Simulation summary

titanium(IV) oxide-B | GGA-PBEsol | computed smallest direct gap: 2.955 eV [experiment: TiO2 (anatase, I41/amd): smallest direct gap 3.5 eV]
cubic perovskite potassium trifluoromagnesate, under biaxial strain of -0.5% in the (110) plane | GW (G0W0@PBE) | computed smallest direct gap: 11.43 eV
wurtzite aluminum monophosphide (P63mc, #186) | HSE | computed smallest direct gap: 3.171 eV [experiment: AlP (zincblende, F-43m): smallest direct gap 3.63 eV (at zone centre, extrapolated to 0 K)]
Al4P3As (I-42m, #121), ε_biax = +1% in the (001) plane, all other strains zero | GGA-PBEsol | computed smallest direct gap: 1.377 eV
Bi2Al2As3I3, nanosheet | r²SCAN | computed smallest direct gap: 1.240 eV
Pb2SeTe (R-3m, #166), under biaxial strain of -1% in the (0001) plane | WC | computed smallest direct gap: 0.516 eV [experiment: unstrained PbSe0.5Te0.5 (alloy, Fm-3m): band gap 0.3 eV (300 K, optical gap)]
Ga5ScN6 (P3m1) | r²SCAN | computed smallest direct gap: 2.272 eV
GeBi2Se2Te2, sheet | HSE | computed smallest direct gap: 1.068 eV
Ga2AlAsSb2 (Imm2) | GLLB-SC | computed smallest direct gap: 0.374 eV
GeSi2O6 (C222, #21), uniaxial [100] strain of +0.5% | GLLB-SC | computed smallest direct gap: 8.269 eV
indium orthoniobate (InNbO4) (P2/c, #13), +1.8% shear, axes [001] and [010] | GGA-PBE | computed smallest direct gap: 3.287 eV
Pb3SnTe4 (Cmmm, #65) | PBE0 | computed smallest direct gap: 1.263 eV
Ga5AlPAs5 (P3m1), +1% uniaxial strain along [1-100] | GGA-PBE | computed smallest direct gap: 0.414 eV
rhombohedral barium metatitanate (R3m, #160), under biaxial strain of +1.5% in the (0001) plane | GW (G0W0@PBE) | computed smallest direct gap: 4.391 eV [experiment: unstrained BaTiO3 (tetragonal, P4mm): smallest direct gap 3.05 eV (single crystal, 298 K, from k^2 extrapolation, optical absorption edge)]
strontium hydride fluoride (SrHF) (F-43m, #216), under biaxial strain of +0.75% in the (001) plane | HSE06@PBE | computed smallest direct gap: 5.940 eV
In3Ga2P2As3 (R3m, #160), under an applied pressure of 2 GPa | PBE0 | computed smallest direct gap: 1.441 eV
YScGaN3 (Imm2, #44), in the YScInN3 lattice | r2SCAN0 | computed smallest direct gap: 3.449 eV
CsCu2Br3 (Cmcm, #63), ε_biax = -3.6% in the (001) plane, all other strains zero | PBE0+D4 | computed smallest direct gap: 4.130 eV [experiment: unstrained CsCu2Br3 (Cmcm): optical gap 3.89 eV (powder, photoluminescence excitation peak at room temperature)]
Cs2Pt3S2Se2 (Fmm2, #42) | DFT-LDA | computed smallest direct gap: 1.454 eV
YSc2InN4 (I-4m2, #119), uniaxial [110] strain of -2% | DFT-LDA | computed smallest direct gap: 0.504 eV
gallium monophosphide (GaP) | GW (G0W0@PBE) | computed smallest direct gap: 2.315 eV [experiment: smallest direct gap 2.78 eV (zincblende, 300 K, at zone centre)]
Sr2MgMoO6 (I4/m) | HSE06@PBE | computed smallest direct gap: 4.000 eV [experiment: band gap 2.7 eV (powder, diffuse reflectance)]
SnGeSi2O8 (Pm), +1.5% biaxial strain in the (001) plane | HSE06@PBE | computed smallest direct gap: 4.044 eV
marshite (copper monoiodide), under biaxial strain of -2% in the (111) plane | GGA-PBE | computed smallest direct gap: 1.113 eV [experiment: unstrained CuI (F-43m): band gap 3.1 eV (approximate value)]
InAlO3 (R3c, #161), uniaxial [1-100] strain of +2% | GGA-PBE | computed smallest direct gap: 2.443 eV
Ga3AlN4 (Cm, #8) | PBE0@PBE | computed smallest direct gap: 4.378 eV [experiment: Ga3AlN4 (alloy, P63mc): band gap 3.95 eV (film, 106 nm, 300 K, spectroscopic ellipsometry)]
Hf3ZrSe8, nanosheet | GGA-PBE | computed smallest direct gap: 0.570 eV
Mg3ZnO4 (Pmmm) | GW (G0W0@PBE) | computed smallest direct gap: 5.711 eV
Tl2Te5 (I4/m, #87) | rev-vdW-DF2 (remark: doubtful: the gap is so narrow that the bands may be crossed or inverted) | computed smallest direct gap: 0.017 eV
Hf2SnSiO8 (I-4m2), +1.2% uniaxial strain along [110] | GGA-PBE | computed smallest direct gap: 3.356 eV
3C-carborundum | r²SCAN | computed smallest direct gap: 5.061 eV [experiment: smallest direct gap 6.0 eV (3C, 298 K)]
molybdenum(IV) telluride (MoTe2), nanosheet | r²SCAN | computed smallest direct gap: 1.126 eV